| Compound | Space group | System | Theory | Remark | Theoretical band-gap energy [eV] | lab value |
|---|---|---|---|---|---|---|
| α-caesium lead iodide | Pm-3m | - | GW (G0W0 from LDA) | - | 2.0 | - |
| palladium silicide | Pnnm | pressure: 10 GPa | PBEsol | doubtful: it relaxed to a cell whose proportions differ from the given one's by over 8% | 0.0 | Pd2Si (P-62m) at ambient pressure: band gap = 0 eV (a metal, no gap) |
| HfSiC2 | P3m1 | applied [1-100]–[0001] shear of +1.5% | GW (G0W0 from PBE) | - | 1.5 | - |
| CuAu-ordered Ga0.5Al0.5N | - | - | r²SCAN | - | 3.4 | - |
| lead(II) selenide | - | sheet | LDA | - | 1.1 | - |
| MgAl | Fd-3m | - | r²SCAN | - | 0.0 | MgAl (phase not stated): band gap = 0 eV (metallic, no gap) |
| KNaNiF4 | Fmm2 | - | PBEsol | - | 1.5 | - |
| tetragonal SRO | I4/mcm | +1.5% biaxial strain in (001), no Poisson relaxation | PBEsol | - | 0.0 | unstrained SrRuO3 (phase not stated): band gap = 0 eV (metallic, no gap) |
| Pd2CoTi3Ge3 | Amm2 | +1% uniaxial deformation along [100], cell otherwise fixed | AM05 | - | 0.0 | - |
| PbSnSi3Ge5 | P1 | - | HSE06 | - | 0.8 | - |
| SiO2 | P6222 | at 10 GPa | HSE06 | - | 7.5 | SiO2 (P3221): optical gap = 8.5 eV (the onset of absorption, not the exciton's peak, at 80 K, by optical absorption, on a single crystal) |
| SnHf3O8 | P-4m2 | constrained to the Hf3TiO8 lattice | r²SCAN | - | 3.2 | - |
| indium(III) arsenide | F-43m | pressure: 3 GPa | MS2 | - | 0.2 | InAs (F-43m) at ambient pressure: band gap = 0.35 eV (bulk) |
| ScBN2 | R3m | - | r2SCAN+rVV10 | - | 2.9 | - |
| AlAg2Co | P3m1 | pressure: 10 GPa | LDA (VWN) | - | 0.0 | - |
| Co3PO4F3 | R3 | - | PBE | - | 0.4 | - |
| ordered CuIn0.5Ga0.5S2 | I-4 | constrained to the Cu2InGaSe4 lattice | LDA | - | 0.0 | - |
| ordered ZrGe0.5Si0.5O4 | I-4 | biaxial ε∥ = +3%, (110) plane | HSE06@PBE | - | 5.7 | - |
| ordered Cs0.5Rb0.5Cl4 | Pc | biaxial ε∥ = +0.75%, (100) plane | AM05 | - | 2.5 | - |
| PdIn | Pm-3m | +3% biaxial strain in the (001) plane, other dimensions held | PBE | - | 0.0 | unstrained PdIn (B2, Pm-3m): band gap = 0 eV (a metal, no gap) |
| AsNbO4 | Pmn21 | +2.4% uniaxial strain along [001] | HSE06@PBE | - | 4.1 | - |
| selenium(IV) oxide | P4_12_12 | - | PBE0@PBE | - | 4.3 | - |
| ReLa3O8 | Cmcm | - | HSE06@PBE | - | 3.4 | - |
| Zr3SnO8 | I-42m | - | PBEsol | - | 3.5 | - |
| TlI | - | sheet, +1.5% biaxial strain in its plane | PBE0@PBE | - | 4.2 | - |
| Sr2TiSnO6 | Fm-3m | - | PBE | - | 3.3 | - |
| ordered PbHf0.5Zr0.5O3 | R3m | - | PBEsol | - | 2.9 | - |
| SnPt2S2Te3Se | - | sheet | PBE0@PBE | - | 2.3 | - |
| ordered Cd0.5Zn0.5Se | P3m1 | uniaxially strained by +1% along [0001] | PBE0@PBE | - | 2.3 | unstrained Cd0.5Zn0.5Se (alloy, F-43m): band gap = 2.1 eV (experimental value quoted from Adachi's 2009 compilation) |
| Ru6ZrSrSi4 | P6/mmm | pressure: 4 GPa | PBEsol | - | 0.0 | - |
| WC | R3m | -2.4% biaxial strain in the (0001) plane | vdW-DF-C09 | - | 0.0 | unstrained WC (P-6m2): band gap = 0 eV (a metal, no gap) |
| La3NbO7 | Cmcm | -2.4% uniaxial strain along [100] | LDA | - | 2.8 | unstrained La3NbO7 (phase not stated): band gap = 3.9 eV (powder) |